First-principles data

Crystal  Symmetry  Case  Theory  Remark  Result  lab value
cubic copper(I) tetracyanoborate  P4̄3m  chlorine interstitial defect  the study of a defect in DD-RSH-CAM (with r2SCAN's lattice and size correction)  -  defect's acceptor level by DD-RSH-CAM, above the valence-band top 5.48 eV; defect's deepest level by DD-RSH-CAM, from the nearer band edge 2.13 eV  -
orthorhombic Pb₁₅MgZr₁₆O₄₈  Imm2  -  DFT-HSE06  -  net magnetic moment 0.00 μB per atom  -
Mg2ZnO3  Cmc21  -  HSE06 with spin-orbit coupling where it matters, over all directions  -  mean electron effective mass 0.35 electron masses  -
Ga18O18(AsO4)5(PO4)  P1  -  r2SCANh  -  calculated band gap with spin-orbit coupling 4.58 eV; density 5.16 g/cm³; energy above competing phases 13 meV/atom  -
Cs3ScSe3  P21/c  -  DFT-r2SCAN  -  volume 41.0 Å³ per atom  -
orthorhombic NdMn₄Si₂  Cmmm  -  DFT-r2SCAN  -  bulk modulus 83 GPa  -
CaBe2Ge2  P4/nmm  -  DFT-r2SCAN  -  formation energy -0.31 eV per atom  -
KBaBiO4  I4mm  -  r2SCAN+rVV10  -  bulk modulus 88 GPa  -
orthorhombic CaPtCu₄  Cmmm  -  DFT-r2SCAN  -  formation energy -0.35 eV per atom  -
orthorhombic strontium scandate  Pnma  -  DFT-r2SCAN  -  mean surface energy of the equilibrium shape 1.34 J/m²; share of the equilibrium shape on its main form of face 35 %; flatness of the equilibrium shape 1.01; elongation of the equilibrium shape 1.1; sphericity of the equilibrium shape 0.941; formation energy of a 5 nm particle -3.514 eV per atom  -
Ni5O8  R-3m  (01-15) surface  DFT-r2SCAN  may be polar  surface energy 1.17 J/m²  -
tetragonal KLi₂PTe₄  I4̄2m  -  r2SCAN+rVV10  -  calculated band gap 0.32 eV  -
(100) orthorhombic BaNpO₄ surface  Pbcm  -  DFT-r2SCAN  -  surface energy 0.88 J/m²  -
(010) orthorhombic BaPtBi surface  Pnma  -  r2SCAN+rVV10  -  surface energy 0.73 J/m²  -
monoclinic thulium carbodiimide  C2/m  -  the study of doping limits (r2SCAN+rVV10, against HSE06's band edges)  -  n-type doping limit below the conduction-band bottom -0.09 eV; p-type doping limit above the valence-band top 0.87 eV  -
orthorhombic Y₄C₅  Pbam  -  DFT-PBEsol  -  volume 15.6 Å³ per atom  -
(011̄5) rhombohedral Ta₅Ga₂C₃ surface  R3̄m  -  DFT-r2SCAN  -  surface energy 2.32 J/m²  -
monoclinic SrBi₂  P2₁/m  -  r2SCAN+rVV10  -  bulk modulus 33 GPa  -
Mn2Ge  Pnma  -  DFT-r2SCAN  -  volume 15.1 Å³ per atom  -
tetragonal zirconium silicon telluride  P4/nmm  -  DFT-r2SCAN  -  bulk modulus 40 GPa  bulk modulus = 40.9 GPa (single crystal, high-pressure single-crystal X-ray diffraction)
(111̄) monoclinic BaGa₄O₇ surface  C2/c  -  DFT-r2SCAN  perhaps lowered by a distortion  surface energy 1.07 J/m²  -
trigonal manganese bismuth selenide  -  -  DFT-HSE06  -  calculated band gap 1.12 eV  -
trigonal Sr₂Bi₂Te₅  P3̄m1  -  vdW-DF-cx  -  density 6.47 g/cm³; energy above competing phases 34 meV/atom  -
MnSn(PO4)2  P21/m  -  DFT-HSE06  -  calculated band gap 3.12 eV  -
Y12Cu5Bi  Immm  -  DFT-r2SCAN  -  mean energy of a set of vacancies 1.37 eV  -
(101) tetragonal Sc₂TiIr₅B₂ surface  P4/mbm  -  DFT-r2SCAN  -  surface energy 2.59 J/m²  -
rhombohedral Gd₇CoSc₈O₁₆  R3̄m  -  DFT-r2SCAN  -  bulk modulus 114 GPa  -
(101̄4) diyttrium carbide electride surface  -  -  r2SCAN+rVV10  -  surface energy 1.09 J/m²  -
(100) perovskite SrUO₃ surface  -  -  DFT-r2SCAN  -  surface energy 0.77 J/m²  -
Ta2GaC MAX phase  P63/mmc  (0001) surface  DFT-r2SCAN  on the Ta side of (0001), with the saddle 1.32 eV below the gas  barrier to splitting gaseous N2 in r2SCAN 0.00 eV  -
monoclinic Cs₂SnSe₃  C2/m  -  HSE06+D3  -  calculated band gap 2.88 eV  -
Nb4N5  I4/m  dilute Rb solute  DFT-r2SCAN  -  heat of solution of Rb on Nb's site 5.32 eV; heat of solution of Rb on Nb's site at saturation 6.42 eV; change of volume by one atom of Rb on Nb's site 16.0 Å³; binding energy of Rb on Nb's site with a vacancy 1.18 eV  -